Simulation summary

crystal  space group  system  functional  result  lab value
Cd2Zn2S3Se  P3m1, No. 156  +0.5% biaxial strain in the (0001) plane  PBEsol  lattice constant a 4.003 Å; lattice constant c 26.28 Å; density 4.833 g/cm³; mean distance to the nearest neighbour 2.403 Å; shortest distance from S to its first shell of neighbours 2.308 Å; longest distance from S to its first shell of neighbours 2.506 Å  -
NaInTe2  I4/mcm, No. 140  -  PBE  lattice constant a 8.402 Å; lattice constant c 7.255 Å; density 5.097 g/cm³; mean distance to the nearest neighbour 3.027 Å  a = 8.33, c = 7.27 Å